Computed values

1. InAlPAs (space group Pm), (010) surface, 6.1 Å film: DFT-PBE E_vac − E_CBM 4.7 eV
2. CaCu5-type YNi5: DFT-PBE average DOS within approximately ±0.4 eV of the Fermi level 1.119 states/eV per atom, spin polarization around the Fermi energy -31.55 %, maximum local spin moment 0.381 μB
3. rock-salt TiN (space group Fm-3m), neutral Ti vacancy, 32-atom cell, N-rich: DFT-PBE defect formation energy -0.1 eV
4. Si2SeS3 (space group C2): SevenNet-l3i5+D3(BJ) (machine-learned potential) mean atomic volume 22 A^3/atom
5. L12 Fe3Pt: DFT (r2SCAN) average DOS within approximately ±0.2 eV of the Fermi level 0.990 states/eV per atom, Fermi velocity averaged over the Fermi surface 2.878 10⁵ m/s, spin polarization around the Fermi energy -72.93 %, maximum local spin moment 3.088 μB; vs measured: ordered moment 2.7 μB (ordered fcc, for Fe)
6. SnSi3O8 (space group P2): rigid-ion Morse (force field) (remark: doubtful: it relaxed to a cell whose proportions differ from the given one's by over 8%) mean atomic volume 10 A^3/atom
7. Li2TaNbO6 (space group R3): SevenNet-0+D3(BJ) (machine-learned potential) mean atomic volume 11 A^3/atom
8. WMoSeTe3 (space group P3m1), neutral Mo-on-Te antisite (site 1 of 3), 24-atom cell, from the pure elements: rev-vdW-DF2 defect formation energy 3.9 eV
9. NaLiNb2O6 (space group R3): PBE0 (remark: doubtful: it includes the strain energy of another functional's geometry) excess enthalpy over a mechanical mixture of R3c LiNbO3 and R3c NaNbO3 16.85 meV per atom
10. Pd2Ni3 (100) surface (space group C2/m), thickness t = 3.7 Å: DFT-PBE mean NN distance 2.503 angstrom, distance between the top and bottom atomic planes of the slab 2.848 angstrom, shortest nearest-neighbor distance 2.499 angstrom
11. Ga3Al2As5 (space group R3m), V_Ga^0 (site 3 of 3), 40-atom host supercell: DFT-PBEsol (remark: doubtful) total spin moment m_s of the cell 0.218 μB, maximum local spin moment 0.041 μB
12. ferroelectric orthorhombic zirconia (100) surface, thickness t = 10.5 Å: PBE0@PBE (remark: doubtful: a label or description may not fit the structure that was computed) calculated E_gap 6.2 eV; vs measured: bulk ZrO2 (phase not stated): band gap 5.6 eV
13. SnPt2S3Se3 (space group Cm), 2D form, 2-layer slab: PBE+D3(BJ) (remark: doubtful) E_vac − E_CBM 4.7 eV
14. YB2C2 (space group P4/mbm): DFT (r2SCAN) bulk modulus B 184 GPa; vs measured: bulk modulus 116 GPa (polycrystal)
15. MnFeTe2 (space group P-3m1): DFT (LDA) calculated E_gap 0.0 eV
16. LuIn3 (space group Pm-3m): DFT-PBEsol unit-cell edge length a 4.524 angstrom, density 9.314 g/cm³, mean NN distance 3.199 angstrom, shortest nearest-neighbor distance 3.199 angstrom; vs measured: a = 4.553 Å (diffraction)